## WCl$_{3}$ (R$\bar{3}$, No. 148)
r²SCAN+rVV10 results
energy of formation: -0.98 eV per atom

## CsCdI$_{3}$ (Fmmm, No. 69)
HSE06 hybrid DFT results
net moment: 0.00 μB per atom

## BaSc$_{2}$OF$_{6}$ (Amm2, No. 38)
HSE06 hybrid DFT results
calculated band gap: 6.87 eV

## PbSe (I4/mcm, No. 140)
DFT (PBE) results
net moment: 0.00 μB per atom

## Fe2TiO5 (Cc), element: Fe
PBEsol+U+V (U and V by linear response) results
largest moment of an atom by PBEsol+U+V: 3.91 μB

## SiO$_{2}$ (Fd$\bar{3}$m, No. 227)
r²SCAN0 results
volume: 16.6 Å³ per atom
measured: volume = 15.04 Å³/atom (diffraction)

## GdPd$_{2}$Ga$_{3}$ (P6/mmm, No. 191)
r2SCAN meta-GGA results
net moment: 0.00 μB per atom

## monoclinic Cs$_{2}$CdI$_{4}$ (P2$_{1}$/m, No. 11)
HSE06 hybrid DFT results
calculated least direct gap: 3.77 eV

## GdAuZn2 (Fm-3m)
r2SCAN meta-GGA results
calculated band gap: 0.00 eV

## CsNp2Se6 (C2/m)
r²SCAN+rVV10 results
largest atomic moment: 3.44 μB
magnetisation: 0.29 T
size of the spin polarisation at Fermi level: 100 %

## LiMn$_{2}$SbO$_{6}$ (P312, No. 149)
r2SCAN meta-GGA results
largest atomic moment: 4.08 μB
magnetisation: 0.22 T
lead of parallel spins over the best other order: -42 meV per magnetic atom

## HfGeBr$_{6}$ (R3, No. 146)
HSE06+D3 results
energy of formation: -1.19 eV per atom